DFT results

orthorhombic selenious anhydride (SeO2) in #43 by r2SCAN → mean atomic volume 14.2 Å³ per atom; vs expt.: SeO2 (P42/mbc): volume 14.58 Å³/atom (139 K, diffraction)
monoclinic GeSSe in #9 by PBEsol → heat of formation -0.28 eV/atom
orthorhombic ordered Ga0.4Al0.6N in #44, at 10 GPa by PBEsol → calculated lowest direct bandgap 3.324 eV; vs expt.: Ga0.4Al0.6N (alloy, wurtzite, P63mc): band gap 4.72 eV (film, 295 K, optical transmission)
orthorhombic cesium rubidium gold fluoride CsRbAu2F8 in #44 by DSH+SOC → calculated energy gap 7.81 eV
tetragonal BaBiO2I in #107, +2.25% [100]/[001] shear strain by PBEsol → min. optical phonon freq. at Γ (imag. as negative) 53.87 1/cm, average high-frequency dielectric constant 5.881, zero-frequency electronic refractive index (directional average) 2.425
monoclinic ordered Mg0.4Zn0.6O in #8, constrained to the Cd2Zn3O5 lattice by r2SCAN → min. optical phonon freq. at Γ (imag. as negative) 113.1 1/cm
trigonal zirconium vanadium oxide ZrV5O3 in #157 by PBEsol → calculated energy gap 0.00 eV
tetragonal vanadium niobium silicide V4NbSi4 in #87 by r2SCAN → volumetric mass density 5.346 g/cm3, average distance from each atom to its closest neighbor 2.401 Å, unit-cell edge length a 7.315 Å, c-axis lattice parameter 4.748 Å, ⟨d_NN⟩ (Si site, 6-fold coordination) 2.518 Å
orthorhombic intermetallic Pd5Ag3 in #65 by MVS → N(E) within ~0.2 eV of E_F 0.743 states/eV per atom
tetragonal intermetallic YSc3Zn4 in #123 by r2SCAN+rVV10 (remark: doubtful: it includes the strain energy of another functional's geometry) → heat of formation -0.40 eV/atom
Cd4HgSSe4 in R3m, +1.6% biaxial strain in the (0001) plane by PBEsol (remark: doubtful: the gap is so narrow that the bands may be crossed or inverted) → calculated lowest direct bandgap 0.043 eV
Na2SrSbH in P4/mmm by vdW-DF2 → heat of formation -0.65 eV/atom
RbHgScF6 in P312, -2.4% uniaxial strain along [11-20] by vdW-DF-C09 → E_strain 0.736 meV/atom, longitudinal stress in uniaxial tension (+) or compression (−) -0.523 GPa
hexagonal intermetallic TaCuNi in #194, constrained to the TaIrNi lattice by LDA → net magnetization 0.00 μ_B/atom
cubic ReO3 in Pm-3m, at 6 GPa by PET-OMAD-S (machine-learned potential) → mean atomic volume 12.9 Å³ per atom; vs expt.: ReO3 (Pm-3m) at ambient pressure: volume 13.02 Å³/atom (diffraction)
hexagonal intermetallic Rh3Al5 in #187 by PBEsol → min. optical phonon freq. at Γ (imag. as negative) 55.10 1/cm, e-ph resistivity at 300 K (I ∥ ab) 14.79 μΩ·cm, phonon-limited resistivity along the c axis at 300 K 8.991 μΩ·cm, electron-phonon coupling strength λ 0.332, mean free path l_e of conduction electrons at 300 K 10.43 nm
FeAl2 in Fmmm by PBEsol → N(E) within ~0.4 eV of E_F 0.575 states/eV per atom, ω_max(Γ) of the simulation cell 422.3 1/cm, largest atomic spin magnetic moment 0.942 Bohr magnetons
wurtzite gallium mononitride, biaxially strained by +3% in the (10-10) plane by r2SCAN → min. optical phonon freq. at Γ (imag. as negative) 141.1 1/cm, average high-frequency dielectric constant 5.680, zero-frequency electronic refractive index (directional average) 2.383; vs expt.: unstrained GaN (wurtzite, P63mc): electronic permittivity 5.35 (high-frequency), refractive index 2.35 (at 1000 nm)
Ti2W2N3 in I4/mmm by PBEsol → heat of formation -1.15 eV/atom
CdSbO2F in P21/m, +1% biaxial strain in the (100) plane, other dimensions held by SevenNet-l3i5+D3(BJ) (machine-learned potential) → E_strain 1.611 meV/atom, ⟨σ_∥⟩ (tension positive) 1.610 GPa
trigonal tin germanide SnGe5 in #156, at 1.5 GPa by MS-B86bl → N(E) within ~0.2 eV of E_F 0.039 states/eV per atom
GeSi7C2 in R3m by AM05 (remark: doubtful: it includes the strain energy of another functional's geometry) → heat of formation 0.34 eV/atom
rhombohedral lead mercury tin sulfide Pb2HgSn2S5 in #166 by r2SCAN+SOC → mean atomic volume 24.5 Å³ per atom
cubic intermetallic TiCu2 in #227 by PBEsol (remark: doubtful: two programs disagree under PBEsol) → largest atomic spin magnetic moment 1.189 Bohr magnetons